DFT results

RS-DDH gives Sn substituting for Sb in Al2PSb [I-42d] (1 in 16) a calculated widest gap near the Fermi level of 0.977 eV, a net spin moment of the cell of 1 μB and a largest spin moment on one atom of 0.152 μB.
HSE06 gives Co at the Fe position (Co_Fe) (site 2 of 2) in LiFeO3 [P1] (1 out of 6) (remark: not the ground state) a calculated widest gap near the Fermi level of 1.584 eV, a calculated gap between filled and empty levels of 1.584 eV, a net spin moment of the cell of 17 μB and a largest spin moment on one atom of 2.633 μB.
r2SCAN gives Fe at the Ti position (Fe_Ti) (site 2 of 2) in La4Ti3O12 [R-3] (1 out of 6) a calculated widest gap near the Fermi level of 0.982 eV and a calculated gap between filled and empty levels of 0.000 eV. As measured, undoped La4Ti3O12 (R-3) has a band gap of 3.95 eV (powder, diffuse reflectance onset).
mBEEF gives Sb substituting for As in CsAsH [C2/m] (1 in 12) a calculated widest gap near the Fermi level of 1.171 eV and a calculated gap between filled and empty levels of 1.171 eV.
HSE06 gives As at the S position (As_S) (site 1 of 3) in LiBa2GaS4 [P21/m] (1 out of 16) a calculated widest gap near the Fermi level of 1.351 eV, a calculated gap between filled and empty levels of 1.351 eV, a net spin moment of the cell of 1 μB and a largest spin moment on one atom of 0.405 μB. In experiments on undoped LiBa2GaS4 (P21/m), the band gap is 3.54 eV (diffuse reflectance).
r2SCANh gives Au at the Zn position (Au_Zn) in Ag2ZnSiO4 [Pc] (1 out of 4) a calculated widest gap near the Fermi level of 0.913 eV, a calculated gap between filled and empty levels of 0.913 eV, a net spin moment of the cell of 1 μB and a largest spin moment on one atom of 0.302 μB.
HSE06 predicts that Tl at the K position (Tl_K) in KH4F5 [C2/c] (1 out of 4) has a calculated widest gap near the Fermi level of 7.507 eV and a calculated gap between filled and empty levels of 7.507 eV.
HSE06 predicts that BeZnTe2 [Pmc21] has a calculated widest gap near the Fermi level of 2.401 eV and a calculated gap between filled and empty levels of 2.401 eV.
EV93 predicts that neutral interstitial Cu (Cu_i) in LaTl2P2S7 [C2/m] (supercell size: 24 atoms) has a calculated widest gap near the Fermi level of 2.034 eV and a calculated gap between filled and empty levels of 0.000 eV.
PBEsol predicts that F at the O position (F_O) (site 1 of 3) in CaHfGeO5 [C2/c] (1 out of 20) has a calculated widest gap near the Fermi level of 3.658 eV and a calculated gap between filled and empty levels of 0.000 eV.
r2SCAN+rVV10 predicts that C substituting for P (site 5 of 6) in GaAl6NP6 [Cm] (1 in 18) has a calculated widest gap near the Fermi level of 1.200 eV and a calculated gap between filled and empty levels of 0.000 eV.
HSE06 gives Sb at the S position (Sb_S) in KNa2PO3S [Cm] (1 out of 4) a calculated widest gap near the Fermi level of 2.314 eV, a calculated gap between filled and empty levels of 1.159 eV, a net spin moment of the cell of 1 μB and a largest spin moment on one atom of 0.295 μB.
HSE06 predicts that Ti substituting for Hf in Cs2Ag2HfSe4 [C222] (1 in 4) has a calculated widest gap near the Fermi level of 2.642 eV and a calculated gap between filled and empty levels of 2.642 eV.
r2SCAN+rVV10 predicts that a neutral Li vacancy (site 3 of 3) in Li3CuCl4 [R3m] (32-atom cell) has a calculated widest gap near the Fermi level of 2.819 eV and a calculated gap between filled and empty levels of 0.000 eV.
HSE06 predicts that Ga2B3P5 [Imm2] has a calculated widest gap near the Fermi level of 0.866 eV and a calculated gap between filled and empty levels of 0.866 eV.
HSE06 predicts that La3MoO6 [R-3] (remark: not the ground state; doubtful: two programs disagree under PBEsol) has a calculated widest gap near the Fermi level of 2.548 eV.
PBEsol predicts that Al6Ge5 [R-3c] has a calculated widest gap near the Fermi level of 0.382 eV and a calculated gap between filled and empty levels of 0.382 eV.
r2SCAN predicts that a neutral Sb-on-S antisite (2-fold site) in AuSbS2 [P-1] (32-atom cell) has a calculated widest gap near the Fermi level of 0.249 eV and a calculated gap between filled and empty levels of 0.000 eV.
HISS+SOC gives Zn at the S position (Zn_S) (3-fold site) in Sb2AsS2 [C2/m] (x_Zn = 8.33%) a calculated widest gap near the Fermi level of 0.580 eV and a calculated gap between filled and empty levels of 0.580 eV.
HSE06 gives a sheet of PtPd2Te3Se3 a calculated widest gap near the Fermi level of 1.013 eV and a calculated gap between filled and empty levels of 1.013 eV.
HSE06 gives Sn at the In position (Sn_In) in InGa2As3 [P1] (1 out of 6) a calculated widest gap near the Fermi level of 0.705 eV and a calculated gap between filled and empty levels of 0.000 eV.
DD-PBE0 gives neutral interstitial F (F_i) in Rb2NaRhBr6 [P-3m1] (supercell size: 30 atoms) a calculated widest gap near the Fermi level of 2.674 eV, a calculated gap between filled and empty levels of 0.871 eV, a net spin moment of the cell of 1 μB and a largest spin moment on one atom of 0.287 μB.
r2SCAN gives Se at the Cl position (Se_Cl) in gadolinium oxychloride [P4/nmm] (1 out of 8) a calculated widest gap near the Fermi level of 2.894 eV and a calculated gap between filled and empty levels of 0.580 eV.
r2SCAN+rVV10 predicts that Cl substituting for S (site 1 of 3) in K2Sn2S5 [C2/c] (1 in 20) has a calculated widest gap near the Fermi level of 1.147 eV and a calculated gap between filled and empty levels of 0.063 eV. As measured, undoped K2Sn2S5 (monoclinic, C2/c) has a band gap of 2.36 eV.